DFT results

According to MACE-MPA-0 (machine-learned potential), a neutral Nb-on-Ta antisite (Nb_Ta) in ordered Ta0.5Nb0.5N in Pmm2 (32-atom supercell, referenced to the pure elements) has a ΔEf of 0.02 eV.
According to GGA-PBE, NaLaNi2O4(010) in Amm2 (9.1-Å-thick slab) has an E_surf of 0.77 J/m^2.
According to GGA-PBEsol, Co3Fe2Ni(110) in Pmm2 (4.0-Å-thick slab) has a near-Fermi-level density of states (DOS, window half-width ≈ 0.2 eV) of 1.080 states/eV per atom, a spin polarization near EF of -70.65 % and a largest on-site spin moment of 2.750 μB.
At the HSE06@PBE level, Cd2HgS2Se(11-20) in P3m1 (6.4-Å-thick slab) shows an ionisation energy of 6.34 eV.
At the LAK level, InGaAl2O6 in R3 shows a calculated largest energy gap near the Fermi level of 4.242 eV and a calculated E_gap (HOMO-LUMO) of 4.242 eV.
Measurements on Te (P3121) find an ionisation energy of 4.9 eV (photoemission threshold). At the GGA-PBE level, the (0001) surface of trigonal Te in P3121 (11.9 Å film) shows an ionisation energy of 5.50 eV.
According to GGA-PBEsol, Mg3ZnTeSe3 in Imma has an electron effective mass m* of 0.51 m_e.
At the GGA-PBEsol level, rock-salt InN in Fm-3m shows a near-Fermi-level density of states (DOS, window half-width ≈ 0.4 eV) of 0.028 states/eV per atom.
According to GGA-PBEsol, Sc3BiO6 in R3 has a ΔHf of -3.02 eV per atom.
According to HSE06@PBE, Ge2BiSb3Te8 in Pm (remark: doubtful: the step to a band edge, which was taken from another method's bands, may not hold here) has a calculated E_gap of 0.44 eV.
At the LDA level, BiSbSTe2 in Pm (remark: without LO-TO splitting) shows a highest Γ-point phonon frequency of 227 cm-1.
According to PBE+D3(BJ), a neutral Se vacancy (V_Se) (site 1 of 3) in NbWSSe3 in P3m1 (24-atom host supercell) (remark: doubtful) has a near-Fermi-level density of states (DOS, window half-width ≈ 0.4 eV) of 0.458 states/eV per atom.
At the r²SCAN level, a (010)-oriented surface of FeB4 (iron tetraboride) in Pnnm (5.3-Å-thick slab) shows an electron work function of 5.95 eV.
In experiments on BiCrO3 (C2/c), the ordered moment is 2.55 μB (for Cr, by neutron diffraction). At the LAK level, BiCrO3 (bismuth chromite) in R32 shows a largest on-site spin moment of 2.900 μB.
According to GGA-PBE, ordered Sr0.5Ca0.5H2(100) in Pmn21 (3.7-Å-thick slab) has an electron affinity χ of 1.72 eV.
Experimentally, Si (Fd-3m) has a bulk modulus of 97.9 GPa (298 K, adiabatic, Voigt-Reuss-Hill average). At the GGA-PBE level, diamond cubic silicon in Fd-3m shows a bulk modulus B0 of 86 GPa.
According to GGA-PBE, 1T-VTe2 in P-3m1 has a near-Fermi-level density of states (DOS, window half-width ≈ 0.2 eV) of 0.666 states/eV per atom, an average Fermi velocity of 3.242 10⁵ m/s, a spin polarization near EF of 5.85 % and a largest on-site spin moment of 0.746 μB.
At the GGA-PBE level, the (100) surface of VCoSi in Pnma (11.9 Å film) shows an electron work function of 4.84 eV.
At the r²SCAN+rVV10 level, Pb4TeSSe2(100) in I4/mmm (9.2-Å-thick slab) shows an electron affinity χ of 3.70 eV.
At the HSE06@PBE level, CsAuO(100) in Cmcm (5.8-Å-thick slab) shows an electron affinity χ of 1.06 eV.
As measured, GeS (orthorhombic layered, Pnma) has an ionisation energy of 5.74 eV (XPS). According to LDA, a free-standing 2D crystal of orthorhombic germanium monosulfide (1 monolayer) has an ionisation energy of 5.22 eV.
According to SevenNet-0 (machine-learned potential), CuAu-ordered Ga2PAs in P-4m2 has a single-crystal elastic constant C44 of 35.02 GPa, a ν (Hill average) of 0.309, an aggregate compressional wave velocity VP of 4.839 km s⁻¹, a vt (polycrystal) of 2.542 km s⁻¹ and a θD from the mean sound velocity of 301.4 K.
At the PBEsol+D3(BJ)-ATM level, 1T-titanium ditelluride shows a near-Fermi-level density of states (DOS, window half-width ≈ 0.2 eV) of 0.469 states/eV per atom and an average Fermi velocity of 4.840 10⁵ m/s.
According to GGA-PBEsol, ordered In0.75Al0.25P(11-20) in P3m1 (4.1-Å-thick slab) has a mean nearest-neighbor separation of 2.415 Å, a vertical distance between the film's topmost and bottommost nuclei of 2.596 Å and a minimum interatomic distance of 2.305 Å.
According to HSE06, WSiGe in P3212 has a calculated E_gap of 0.38 eV.
At the GGA-PBEsol level, a free-standing 2D crystal of InS (indium monosulfide) shows an electron affinity χ of 4.49 eV.
At the GGA-PBE level, Li2CuMoWO8 in P1 shows an average distance from Mo to its 5 nearest neighbors of 1.891 Å.
According to GGA-PBEsol, O substituting for C in HfZrC2 in R-3m (1 in 14) (remark: doubtful) has a substitution energy of -4.40 eV.
At the GGA-PBE level, SiGeC2O8 in P1 shows a ΔHf of -1.43 eV per atom.
According to GGA-PBEsol, ZrTi2N3(010) in Immm (8.8-Å-thick slab) has an electron work function of 2.52 eV.
According to r²SCAN+D3(BJ), alpha-bismuth(0001) (15.5-Å-thick slab) (remark: doubtful) has a near-Fermi-level density of states (DOS, window half-width ≈ 0.2 eV) of 0.092 states/eV per atom.
According to GGA-PBEsol, AgCuAl3 in P3m1 has a cell parameter a of 4.231 Å and a unit cell dimension c of 15.49 Å.